First-principles data

Calculations on ordered Mg$_{0.75}$Zn$_{0.25}$O (Pm-3m) with PBE (remark: without LO-TO splitting) yield an ω$_{max}$(Γ) of 506 cm-1. With PBEsol, we obtain for CdKSb (P4/nmm) (remark: without LO-TO splitting) an ω$_{max}$(Γ) of 144 cm-1. Calculations on ZnCdSeTe (P3m1) (-0.5% biaxial strain in the (0001) plane) with Stillinger-Weber (force field) (remark: without LO-TO splitting) yield an ω$_{max}$(Γ) of 304 cm-1. When unstrained ZnTe (zinc blende, F-43m) is measured, the highest zone-centre phonon is 177 cm⁻¹ (single crystal, 300 K, off-resonance Raman). Calculations on zinc-blende ZnTe (-2% biaxial strain in the (110) plane) with PBE (remark: without LO-TO splitting) yield an ω$_{max}$(Γ) of 180 cm-1. Calculations on a sheet of WNbS$_{4}$ with PBE (remark: without LO-TO splitting) yield an ω$_{max}$(Γ) of 390 cm-1. Calculations on Sc3GaN4 (Pm) with PBE (remark: without LO-TO splitting) yield an ω$_{max}$(Γ) of 642 cm-1. Calculations on Al$_{2}$BiScO$_{6}$ (P-3m1) with PBEsol (remark: without LO-TO splitting) yield an ω$_{max}$(Γ) of 799 cm-1. With SevenNet-l3i5 (machine-learned potential), we obtain for Tl$_{6}$ClBr$_{5}$ (C2/m) (remark: without LO-TO splitting) an ω$_{max}$(Γ) of 84 cm-1. Calculations on GaInCu$_{2}$O$_{4}$ (P-3m1) (at 3 GPa) with MACE-MPA-0 (machine-learned potential) (remark: without LO-TO splitting) yield an ω$_{max}$(Γ) of 679 cm-1. Calculations on ScIn3Ga2P6 (Cm) with PET-OMAD-S+D3(BJ) (machine-learned potential) (remark: without LO-TO splitting) yield an ω$_{max}$(Γ) of 386 cm-1. With PET-OMAD-S (machine-learned potential), we obtain for MgGeN2 (R3m) (at 15 GPa) (remark: without LO-TO splitting) an ω$_{max}$(Γ) of 879 cm-1. Calculations on KYS2 (R-3m) (at 2 GPa) with CHGNet 0.3.0+D3(BJ) (machine-learned potential) (remark: without LO-TO splitting) yield an ω$_{max}$(Γ) of 240 cm-1. With PET-OMat-S (machine-learned potential), we obtain for AlBNSb (R3m) (remark: without LO-TO splitting) an ω$_{max}$(Γ) of 804 cm-1. With r²SCAN+D3(BJ), we obtain for cadmium chloride (R-3m) (+3% shear strain between [1-100] and [0001]) (remark: without LO-TO splitting) an ω$_{max}$(Γ) of 234 cm-1. With PBE, we obtain for Na$_{2}$HCl (R-3m) (remark: without LO-TO splitting) an ω$_{max}$(Γ) of 650 cm-1. With PET-OMat-S (machine-learned potential), we obtain for CsCuCl2 (Cmcm) (remark: without LO-TO splitting) an ω$_{max}$(Γ) of 252 cm-1.